At the r2SCAN+rVV10 level, BiCuHgS3 (Pc) shows a mean atomic volume of 23 Å3/atom.
According to r²SCAN, RbAu (I41/amd) has a mean atomic volume of 36 Å3/atom. In experiments on RbAu (Pm-3m), the volume is 34.64 Å³/atom (diffraction).
At the r²SCAN level, LaRuIr2Si2 (Cmmm) shows a mean atomic volume of 17 Å3/atom.
At the GGA-PBE level, Y2PtAu (Fm-3m) shows a mean atomic volume of 22 Å3/atom.
At the r2SCAN+D4 level, Ag2IF·H2O (P21) shows a mean atomic volume of 16 Å3/atom.
According to GGA-PBEsol, BaPt5Si (P4/mmm) has a mean atomic volume of 17 Å3/atom.
At the r2SCAN+rVV10 level, NaOsAlH6 (P312) shows a mean atomic volume of 10 Å3/atom.
At the vdW-DF-cx level, Tl4(OH)Cl3 (R3) shows a mean atomic volume of 26 Å3/atom.
According to r2SCAN+rVV10, CaLu2Se4 (P2/m) has a mean atomic volume of 27 Å3/atom.
According to r²SCAN, elpasolite Cs2NaInF6 has a mean atomic volume of 18 Å3/atom. Experiment gives it a volume of 17.65 Å³/atom (diffraction).
At the r2SCAN+rVV10 level, K2SiH3F3 (R3m) shows a mean atomic volume of 13 Å3/atom.
According to r²SCAN, Ti4NiH5 (P-4m2) has a mean atomic volume of 9 Å3/atom.